Calculated properties

Within Ziman's formula (on r2SCAN's electron-phonon coupling, with PBEsol's spin-orbit correction), YHf<sub>4</sub>N<sub>5</sub> [I4/m, no. 87] is found to have a temperature coefficient of the phonon-limited resistivity at 300 K (r2SCAN, with any spin-orbit correction) of 0.414 % per K.

Within HSE06 hybrid DFT, Ca<sub>3</sub>Al<sub>2</sub>O<sub>6</sub> [R-3c, no. 167] is found to have a net spin moment of 0.00 μB per atom.

SrGeSe<sub>2</sub> [Pmc2<sub>1</sub>, no. 26] was studied in r2SCAN meta-GGA, where its modulus of elasticity in shear equals 25 GPa and its Young's modulus equals 63 GPa.

When ZrO2 (P21/c) is measured, the smallest direct gap is 5.3 eV (monoclinic, electron energy loss spectroscopy) and the density is 5.68 g/cm³ (α, monoclinic, 293 K). Within HSE06 hybrid DFT, baddeleyite (ZrO<sub>2</sub>) is found to have a theoretical min. direct gap of 5.34 eV, a crystal density of 5.83 g/cm³ and an energy relative to competing phases of -352 meV per atom.

Sb<sub>2</sub>Te<sub>2</sub>S [R-3m, no. 166] was studied in strained cells' levels (r2SCAN, without spin-orbit coupling), where its hole deformation potential equals 5.8 eV.

BaCaTi<sub>2</sub>O<sub>6</sub> [I4mm, no. 107] was studied in r2SCAN meta-GGA, where its r2SCAN electronic dielectric constant equals 5.00.

Within Boltzmann equation in PET-MAD, on a structure that the potential relaxed and DFT didn't, BaSi<sub>4</sub>O<sub>9</sub> [P-6c2, no. 188] (temperature: 300) is found to have a mean lattice thermal conductivity κ<sub>L</sub> at 300 K (BTE, machine learning potential) of 5.25 W/mK, a lattice contribution to the thermal conductivity at 300 K, maximum over all directions (Boltzmann transport, machine-learnt potential) of 8.59 W/mK, a smallest principal value of the MLIP-based BTE lattice thermal conductivity tensor at 300 K of 3.57 W/mK, a ratio of maximum to minimum directional lattice thermal conductivity at 300 K from the Boltzmann transport equation with a machine learning interatomic potential of 2.40, a direction-averaged LTC in the isotopically pure limit at 300 K (MLP-based phonon BTE) of 5.34 W/mK and an avg. phonon linewidth/frequency (300 K, BTE, ML potential) of 1.30 %.

Within r2SCAN, from the optical spectrum, Fe<sub>5</sub>CoGa<sub>2</sub> [Pbam, no. 55] is found to have a plasma frequency ω<sub>p</sub> of the free electrons of 4.09 eV.

Within r2SCAN meta-GGA, Zr<sub>2</sub>MoPd [Fm-3m, no. 225] is found to have a modulus of elasticity in shear of 64 GPa and a Young's modulus of 170 GPa.

Within r2SCAN meta-GGA, Mg<sub>3</sub>HgTe<sub>4</sub> [P-43m, no. 215] is found to have a r2SCAN-BTE phonon thermal conductivity at 300 K, maximised over all directions of 2.54 W/mK.

Experiment gives MnWO4 (P2/c) an ordered moment of 4.42 μB (for Mn). hübnerite (manganese tungstate) was studied in r2SCAN meta-GGA, where its maximum local moment m<sub>max</sub> equals 4.08 μ_B, its spontaneous magnetization equals 0.00 T and its FM stabilisation energy against the most favourable competing order equals -22 meV per magnetic atom.

Within r2SCANh, Ag<sub>2</sub>HgSnTeSe<sub>3</sub> [P1, no. 1] is found to have a theoretical band gap of 0.57 eV.

Within G₀W₀@r2SCAN (with r2SCAN's spin-orbit coupling added), BaLa<sub>2</sub>ZnO<sub>5</sub> [I4/mcm, no. 140] is found to have a minimum vertical band gap from one-shot GW with spin-orbit coupling of 5.62 eV and a smallest vertical gap minus band gap by single-shot GW including spin-orbit effects of 0.29 eV.

Within r2SCAN+rVV10, ZnInSbSe [R3m, no. 160] (remark: without scattering by electrons) is found to have a phononic thermal conductivity κ<sub>ph</sub> parallel to the crystallographic a axis at 300 K from the BTE at the r2SCAN level of 3.78 W/mK, a component of the lattice thermal conductivity tensor along b at 300 K (DFT-r2SCAN, BTE) of 3.78 W/mK, a c-axis lattice thermal conductivity at 300 K from the Boltzmann transport equation with r2SCAN of 3.79 W/mK, a Tr(κ<sub>L</sub>)/3 of the isotopically pure material at 300 K (BTE, r2SCAN functional) of 3.80 W/mK and a r2SCAN-BTE phonon thermal conductivity at 300 K, maximised over all directions of 3.79 W/mK.

ErNi₅H₆ [P3m1] was studied in r2SCAN meta-GGA, where its volume per atom equals 8.0 Å³/atom.

Within r2SCAN meta-GGA, MnFeAl [P63/mmc] is found to have a volume per atom of 13.4 Å³/atom.